Calculated properties

Compound, Symmetry, Case, Theory, Remark, Result, observed
MgOF, "C2/m, monoclinic", -, PBE0-1/3, -, calculated minimum direct band gap 8.411 eV, -
BaLaCu2Sn2, "P-3m1, trigonal", -, MACE-MPA-0 (machine-learned potential), -, stiffness matrix element C44 24.88 GPa; VRH Poisson's ratio 0.259; aggregate compressional wave velocity V_P 3.482 km/s; aggregate shear-wave velocity V_S 1.986 km/s; elastic Debye temperature θ_D 217.8 K, -
SrPtSn3, Fmm2, -, DFT (r2SCAN), -, calculated E_g 0.00 eV, -
Cs3PS3, R3m, -, DFT-PBEsol, without LO-TO splitting, ω_max(Γ) 440 cm-1, -
FeAuF6, "R-3, rhombohedral", -1.6% biaxial strain in the (10-10) plane, N12-SX, -, magnetic moment per atom 0.38 Bohr magnetons per atom, -
Ba3Mg3Sb2AsH3, "R3, rhombohedral", -, N12, doubtful: it includes the strain energy of another functional's geometry, E_f -0.59 eV per atom, -
Ag2CdGeSeSTe2, "Cm, monoclinic", -, MACE-MPA-0 (machine-learned potential), -, E_f -0.25 eV per atom, -
Ca2HfZrSbP3, "Pm, monoclinic", -, PET-MAD-S 1.6 (machine-learned potential), -, mean atomic volume 22.7 A^3/atom, -
L12 FePd3, Pm-3m, at 10 GPa, DFT (r2SCAN), -, lowest optical-branch frequency at the BZ center (negative for an imaginary mode) 146.6 cm-1, -
BiSbO3, "Pna2_1, orthorhombic", -, DFT-PBEsol, -, total (electronic + ionic) dielectric constant 30.7, -
CaZr2Co2, "I4/mmm, tetragonal", -, DFT (r2SCAN), -, electronic DOS in a window of about ±0.2 eV centered on the Fermi energy 0.790 states/eV per atom, -
Sr3Lu2O5Te, "P4/mmm, tetragonal", -, DFT (LDA), -, mean atomic volume 17.9 A^3/atom, -
RuGe2, "I4/mcm, tetragonal", -, PET-OMat-S (machine-learned potential), -, stiffness matrix element C44 13.86 GPa; ω_max(Γ) of the simulation cell 262.6 cm-1; VRH Poisson's ratio 0.389; aggregate compressional wave velocity V_P 4.624 km/s; aggregate shear-wave velocity V_S 1.972 km/s; elastic Debye temperature θ_D 264.6 K, -
CaRuRhAs2, "I-4m2, tetragonal", -, PET-MAD-S 1.6 (machine-learned potential), -, E_f -0.81 eV per atom, -
Sr2NiO2F2, I4/mmm, -, MS-B86bl, -, electronic DOS in a window of about ±0.2 eV centered on the Fermi energy 0.279 states/eV per atom; spin polarization around the Fermi energy -65.05 %; highest spin magnetic moment among all atomic sites 0.898 μ_B, -
InAl3P2Sb2, "R3m, rhombohedral", -, DFT-PBEsol, -, aggregate shear-wave velocity V_S 2.828 km/s; elastic Debye temperature θ_D 316.9 K, -
Mg2Cd3HgS6, "P3m1, trigonal", -, DFT-PBEsol, -, lowest optical-branch frequency at the BZ center (negative for an imaginary mode) 21.30 cm-1, -
CuMnAs, P4/nmm, -2% biaxial strain in the (001) plane, hybrid DFT (HSE06), not the ground state; doubtful: it relaxed to a cell whose proportions differ from the given one's by over 8%, mean atomic volume 15.9 A^3/atom, -
Ag3Pt, "I4/mmm, tetragonal", -, PET-MAD-S 1.6 (machine-learned potential), -, B_0 113 GPa, -
Ca6SnSe2S6, "Fm-3m, cubic", -, DFT-PBEsol, doubtful, direction-averaged optical dielectric constant 5.429; isotropically averaged refractive index n(λ → ∞) 2.330, -
Mn2Pd3Cu, P4/mmm, -, BEEF-vdW, -, E_f -0.27 eV per atom, -
Hf3Zr3As3PN2, "Cm, monoclinic", -, PET-OMAD-S (machine-learned potential), -, mean atomic volume 16.4 A^3/atom, -
R-Nb2O5, C2/m, -, rVV10, -, mean atomic volume 14.4 A^3/atom, volume 14.64 Å³/atom (diffraction)
Nb3VP4, "P3m1, trigonal", on the lattice of Hf3VP4, DFT (r2SCAN), -, electronic DOS in a window of about ±0.2 eV centered on the Fermi energy 0.887 states/eV per atom, -
Zn2SSe, P63mc, -, DFT (r2SCAN), -, unit-cell edge length a 3.904 Å; unit-cell edge length c 12.80 Å; mass per unit volume 4.752 g/cm³; ⟨d_NN⟩ 2.362 Å, -
Ni2C, "P-62m, hexagonal", -, DFT-PBEsol, -, electronic DOS in a window of about ±0.2 eV centered on the Fermi energy 0.391 states/eV per atom, -
Y4Ir2AgAuC2, I4/mmm, -, DFT (r2SCAN), -, electronic DOS in a window of about ±0.2 eV centered on the Fermi energy 0.275 states/eV per atom, -
ZrNH, "F-43m, cubic", -, HSE06+BSE, -, RI at 589 nm (incl. excitons) 3.677, -
ilmenite MnIrO3, -, -, mBEEF, not the ground state, calculated E_g 0.00 eV, -
K2HgCl4, "C2/m, monoclinic", -, DD-r2SCANH, -, calculated E_g 5.47 eV, -
MoNiCu2, "P4mm, tetragonal", -, DFT-PBEsol, -, electron-phonon resistivity at 300 K 17.8 uOhm cm, -
Sc2S, "P-3m1, trigonal", -, DFT (r2SCAN), -, mean atomic volume 20.8 A^3/atom, -